{"compound": "rhombohedral PdPtS2", "space_group": "R3m", "method": "LDA", "V/N [A^3/atom]": 16.7}
{"compound": "tetragonal Sr2ZrRuO6", "space_group": "I4/m", "system": "(001) biaxial strain, ε = +1.5%", "method": "MACE-MPA-0 (machine-learned potential)", "V/N [A^3/atom]": 13.7}
{"compound": "alpha-quartz silica", "system": "(0001) biaxial strain, ε = +2.4%", "method": "Vashishta (force field)", "ΔE vs. the undeformed cell [meV/atom]": 3.278, "average in-plane stress (σxx + σyy)/2 (tensile > 0) [GPa]": 1.681}
{"compound": "orthorhombic HfSnSe4", "space_group": "Cmmm", "method": "GGA-PBEsol", "theoretical density [g/cc]": 6.461, "average distance from each atom to its closest neighbor [Å]": 2.635, "lattice parameter along the a axis [Å]": 8.877, "unit-cell parameter b [Å]": 9.049, "unit cell dimension c [Å]": 3.923, "minimum nearest-neighbour distance for Sn [Å]": 2.651}
{"compound": "tetragonal Li5AlN2Te", "space_group": "P4/mmm", "method": "LDA", "elastic modulus C13 [GPa]": 21.38, "elastic modulus C33 [GPa]": 169.8, "elastic modulus C44 [GPa]": 18.17}
{"compound": "Hf2ZrO6", "space_group": "P-3m1", "method": "GGA-PBEsol", "lattice parameter along the a axis [Å]": 3.561, "unit cell dimension c [Å]": 8.723, "theoretical density [g/cc]": 9.435, "average distance from each atom to its closest neighbor [Å]": 2.172}
{"compound": "hexagonal ZrMoS4", "space_group": "P-6m2", "system": "(0001) biaxial strain, ε = -2.4%", "method": "r2SCAN+rVV10", "V/N [A^3/atom]": 19.4}
{"compound": "Pt3Cd3AlAs", "space_group": "Pmm2", "method": "r2SCAN+rVV10", "remark": "doubtful: it includes the strain energy of another functional's geometry", "formation energy per atom [eV/atom]": -0.36}
{"compound": "orthorhombic Sr3TiRu2O9", "space_group": "Cmmm", "method": "SevenNet-0 (machine-learned potential)", "V/N [A^3/atom]": 12.5}
{"compound": "tetragonal BiCuSeO", "space_group": "P4/nmm", "system": "(110) biaxial strain, ε = -1%", "method": "PET-OMat-S (machine-learned potential)", "minimum optical phonon frequency ω_min at the Γ point (imaginary modes negative) [1/cm]": 45.32}
{"compound": "CuF2 (copper(II) fluoride)", "system": "atomically thin sheet", "method": "GGA-PBEsol", "formation energy per atom [eV/atom]": -1.43}
{"compound": "wurtzite boron nitride", "system": "under uniaxial strain of +1% in the [0001] direction", "method": "PBE0+D4", "calculated minimum vertical band gap [eV]": 10.70, "lab value": "BN (hexagonal (h-BN), P63/mmc): smallest direct gap = 6.4 eV (film, 300 K, photocurrent spectroscopy)"}
{"compound": "Ge6SiC5", "space_group": "Cm", "system": "at 4 GPa", "method": "r²SCAN", "lattice parameter along the a axis [Å]": 11.69, "unit-cell parameter b [Å]": 3.067, "unit cell dimension c [Å]": 9.533, "theoretical density [g/cc]": 5.597, "average distance from each atom to its closest neighbor [Å]": 1.894, "min. C–1NN distance [Å]": 1.489}
{"compound": "trigonal PbCd5Se6", "space_group": "P3m1", "method": "GGA-PBE", "lattice parameter along the a axis [Å]": 4.410, "unit cell dimension c [Å]": 22.38, "theoretical density [g/cc]": 5.475, "average distance from each atom to its closest neighbor [Å]": 2.707}
{"compound": "rhombohedral In2PN", "space_group": "R3m", "method": "SevenNet-l3i5 (machine-learned potential)", "V/N [A^3/atom]": 20.5}
{"compound": "orthorhombic MgHgO2", "space_group": "Amm2", "method": "MACE-MPA-0 (machine-learned potential)", "remark": "without LO-TO splitting", "highest optical phonon frequency at Γ [1/cm]": 487}
{"compound": "orthorhombic Na2HOI", "space_group": "Pnma", "method": "SevenNet-l3i5 (machine-learned potential)", "modulus of rigidity (Hill average) [GPa]": 4.63, "Young's modulus E in the Hill approximation [GPa]": 12.21, "Poisson's ratio (Voigt–Reuss–Hill average)": 0.318, "longitudinal sound velocity vl (polycrystalline) [km/s]": 2.634, "polycrystalline transverse sound velocity [km/s]": 1.361, "Debye temperature from elastic constants [K]": 154.7}
{"compound": "monoclinic In2GaAlP2As2", "space_group": "Pm", "system": "(010) biaxial strain, ε = +3.6%", "method": "SevenNet-0 (machine-learned potential)", "V/N [A^3/atom]": 25.9}
{"compound": "tetragonal Cs3RbPt2Cl12", "space_group": "P-4m2", "method": "GGA-PBE", "remark": "doubtful", "electron effective mass [m0]": 1.00}
{"compound": "tetragonal zirconia", "system": "(110) biaxial strain, ε = +3%", "method": "GGA-PBE", "V/N [A^3/atom]": 12.1, "lab value": "unstrained ZrO2 (P42/nmc): volume = 11.13 Å³/atom (diffraction)"}
{"compound": "monoclinic Ta3W3C5", "space_group": "Cm", "method": "MACE-MPA-0 (machine-learned potential)", "V/N [A^3/atom]": 11.6}
{"compound": "trigonal Al4Se3S", "space_group": "P3m1", "method": "PBE+D3(BJ)", "formation energy per atom [eV/atom]": -0.71}
{"compound": "Zn4HgTe5", "space_group": "Imm2", "method": "GGA-PBE", "theoretical density [g/cc]": 5.923, "average distance from each atom to its closest neighbor [Å]": 2.693, "lattice parameter along the a axis [Å]": 4.437, "unit-cell parameter b [Å]": 22.18, "unit cell dimension c [Å]": 6.269, "Zn-site bond length averaged over the 4 nearest neighbours [Å]": 2.685}
{"compound": "rhombohedral LiOsO3 (lithium osmate)", "space_group": "R-3c", "system": "(0001) biaxial strain, ε = -1.5%", "method": "GGA-PBEsol", "V/N [A^3/atom]": 9.6}
{"compound": "orthorhombic Fe2PdNi9", "space_group": "Cmmm", "method": "EAM (force field)", "remark": "without LO-TO splitting", "highest optical phonon frequency at Γ [1/cm]": 303}
{"compound": "CsCl-type CaPd", "method": "GGA-PBEsol", "formation energy per atom [eV/atom]": -0.61}
{"compound": "rhombohedral In3GaAs4", "space_group": "R3m", "system": "under uniaxial strain of +2.4% in the [0001] direction", "method": "rev-vdW-DF2", "calculated energy gap [eV]": 0.00, "lab value": "unstrained In0.75Ga0.25As (alloy, F-43m): band gap = 0.57 eV (12 K, band-to-band photoluminescence peak)"}
{"compound": "orthorhombic W3MoS8", "space_group": "Imm2", "method": "GFN1-xTB (tight binding)", "calculated minimum vertical band gap [eV]": 1.785, "lab value": "Mo0.25W0.75S2 (alloy, P63/mmc): band gap = 2.27 eV (1 layer, 300 K, scanning tunnelling spectroscopy)"}
{"compound": "Pb4SnSe5", "space_group": "I4/mmm", "method": "GFN1-xTB (tight binding)", "V/N [A^3/atom]": 25.2}
{"compound": "hexagonal La2MoN2O2", "space_group": "P-6m2", "system": "P = 3 GPa", "method": "GGA-PBEsol", "volumetric change [%]": -1.765}
{"compound": "monoclinic TaWC", "space_group": "C2/m", "method": "LDA", "remark": "doubtful: it includes the strain energy of another functional's geometry", "formation energy per atom [eV/atom]": -0.36}
{"compound": "Ni3Au", "space_group": "Pm-3m", "method": "AM05", "B0 [GPa]": 206}